{"compound": "NaAg2BiCl6", "space_group": "R-3", "system": "pair: Ag Na", "method": "PET-MAD, in a cluster expansion on structures that the potential relaxed and DFT didn't", "order–disorder temperature TOD from a cluster expansion (CE) of ML-potential energies [K]": 202, "temperature at which the structure becomes fully disordered in a cluster expansion trained on machine-learning potential energies [K]": 1353, "proportion of antisites at 1000 K predicted by a cluster expansion of machine learning interatomic potential energies [%]": 57.5, "chemical ordering energy from a cluster expansion fitted to a machine-learning potential [meV/atom]": 3}
{"compound": "Os2BeSi", "space_group": "P4/mmm", "method": "DFT-r2SCAN", "root mean square Fermi velocity [10⁵ m/s]": 8.30}
{"compound": "InI3", "space_group": "R-3", "method": "DFT-HSE06", "computed band gap [eV]": 2.5, "observed": "band gap 2.01 eV (powder, diffuse reflectance)"}
{"compound": "BaCaGe", "space_group": "P4/nmm", "system": "temperature: 300", "method": "DFT-r2SCAN", "undoped Seebeck coefficient at room temperature on which both scattering models agree [μV K⁻¹]": -211}